{"compound": "magnesium vanadium oxide (MgV₂O₅)", "space_group": "Cmcm", "method": "DFT-r2SCAN", "remark": "without scattering by spins", "lattice thermal conductivity along a at 300 K by the Boltzmann equation in r2SCAN [W/(m K)]": 6.89, "lattice thermal conductivity along b at 300 K by the Boltzmann equation in r2SCAN [W/(m K)]": 4.76, "lattice thermal conductivity along c at 300 K by the Boltzmann equation in r2SCAN [W/(m K)]": 6.97, "mean lattice thermal conductivity with one isotope of each element at 300 K by the Boltzmann equation in r2SCAN [W/(m K)]": 6.22, "lattice thermal conductivity in its best direction at 300 K by the Boltzmann equation in r2SCAN [W/(m K)]": 6.97}
{"compound": "CeTh3O8", "space_group": "R-3m", "method": "DFT-r2SCAN", "lattice thermal conductivity along a at 300 K by the Boltzmann equation in r2SCAN [W/(m K)]": 10.45, "lattice thermal conductivity along b at 300 K by the Boltzmann equation in r2SCAN [W/(m K)]": 10.45, "lattice thermal conductivity along c at 300 K by the Boltzmann equation in r2SCAN [W/(m K)]": 9.32, "free path beyond which half of the heat is carried at 300 K by the Boltzmann equation in r2SCAN [nm]": 22.7, "mean lattice thermal conductivity with one isotope of each element at 300 K by the Boltzmann equation in r2SCAN [W/(m K)]": 10.08, "share of the heat-carrying phonons' scattering that is by four-phonon collisions at 300 K by the Boltzmann equation in r2SCAN [%]": 3.8}
{"compound": "lithium hafnium nitride (Li₂HfN₂)", "space_group": "P3̄m1", "method": "DFT-r2SCAN", "lattice thermal conductivity along a at 300 K by the Boltzmann equation in r2SCAN [W/(m K)]": 16.26, "lattice thermal conductivity along b at 300 K by the Boltzmann equation in r2SCAN [W/(m K)]": 16.26, "lattice thermal conductivity along c at 300 K by the Boltzmann equation in r2SCAN [W/(m K)]": 6.81, "free path beyond which half of the heat is carried at 300 K by the Boltzmann equation in r2SCAN [nm]": 34.9, "mean lattice thermal conductivity with one isotope of each element at 300 K by the Boltzmann equation in r2SCAN [W/(m K)]": 13.29, "share of the heat-carrying phonons' scattering that is by four-phonon collisions at 300 K by the Boltzmann equation in r2SCAN [%]": 6.3}
{"compound": "Cu₂SnSe₂S", "space_group": "Cmc2₁", "method": "DFT-r2SCAN", "remark": "without scattering by electrons", "lattice thermal conductivity along a at 300 K by the Boltzmann equation in r2SCAN [W/(m K)]": 5.21, "lattice thermal conductivity along b at 300 K by the Boltzmann equation in r2SCAN [W/(m K)]": 5.49, "lattice thermal conductivity along c at 300 K by the Boltzmann equation in r2SCAN [W/(m K)]": 5.86, "mean lattice thermal conductivity with one isotope of each element at 300 K by the Boltzmann equation in r2SCAN [W/(m K)]": 5.56, "lattice thermal conductivity in its best direction at 300 K by the Boltzmann equation in r2SCAN [W/(m K)]": 5.86}
{"compound": "magnesium molybdenum nitride (Mg₃MoN₄)", "space_group": "Pmn2₁", "method": "DFT-r2SCAN", "lattice thermal conductivity along a at 300 K by the Boltzmann equation in r2SCAN [W/(m K)]": 41.25, "lattice thermal conductivity along b at 300 K by the Boltzmann equation in r2SCAN [W/(m K)]": 33.99, "lattice thermal conductivity along c at 300 K by the Boltzmann equation in r2SCAN [W/(m K)]": 43.06, "free path beyond which half of the heat is carried at 300 K by the Boltzmann equation in r2SCAN [nm]": 146.2, "mean lattice thermal conductivity with one isotope of each element at 300 K by the Boltzmann equation in r2SCAN [W/(m K)]": 42.49, "share of the heat-carrying phonons' scattering that is by four-phonon collisions at 300 K by the Boltzmann equation in r2SCAN [%]": 2.5}
{"compound": "Ga8SbAs7", "space_group": "F-43m", "method": "DFT-r2SCAN", "lattice thermal conductivity along a at 300 K by the Boltzmann equation in r2SCAN [W/(m K)]": 28.13, "lattice thermal conductivity along b at 300 K by the Boltzmann equation in r2SCAN [W/(m K)]": 28.13, "lattice thermal conductivity along c at 300 K by the Boltzmann equation in r2SCAN [W/(m K)]": 28.13, "free path beyond which half of the heat is carried at 300 K by the Boltzmann equation in r2SCAN [nm]": 258.0, "mean lattice thermal conductivity with one isotope of each element at 300 K by the Boltzmann equation in r2SCAN [W/(m K)]": 28.76, "share of the heat-carrying phonons' scattering that is by four-phonon collisions at 300 K by the Boltzmann equation in r2SCAN [%]": 9.0}
{"compound": "defect chalcopyrite CdIn₂Te₄", "space_group": "I4̄", "method": "r2SCAN+rVV10", "lattice thermal conductivity along a at 300 K by the Boltzmann equation in r2SCAN [W/(m K)]": 2.55, "lattice thermal conductivity along b at 300 K by the Boltzmann equation in r2SCAN [W/(m K)]": 2.55, "lattice thermal conductivity along c at 300 K by the Boltzmann equation in r2SCAN [W/(m K)]": 2.83, "free path beyond which half of the heat is carried at 300 K by the Boltzmann equation in r2SCAN [nm]": 54.2, "mean lattice thermal conductivity with one isotope of each element at 300 K by the Boltzmann equation in r2SCAN [W/(m K)]": 2.67, "share of the heat-carrying phonons' scattering that is by four-phonon collisions at 300 K by the Boltzmann equation in r2SCAN [%]": 14.0, "measured": "thermal conductivity = 1.2 W/(m K) (300 K)"}
{"compound": "Lu₂O₂(O₂)", "space_group": "C2/m", "method": "DFT-r2SCAN", "lattice thermal conductivity along a at 300 K by the Boltzmann equation in r2SCAN [W/(m K)]": 22.47, "lattice thermal conductivity along b at 300 K by the Boltzmann equation in r2SCAN [W/(m K)]": 21.74, "lattice thermal conductivity along c at 300 K by the Boltzmann equation in r2SCAN [W/(m K)]": 18.13, "free path beyond which half of the heat is carried at 300 K by the Boltzmann equation in r2SCAN [nm]": 68.9, "mean lattice thermal conductivity with one isotope of each element at 300 K by the Boltzmann equation in r2SCAN [W/(m K)]": 20.82, "share of the heat-carrying phonons' scattering that is by four-phonon collisions at 300 K by the Boltzmann equation in r2SCAN [%]": 3.0}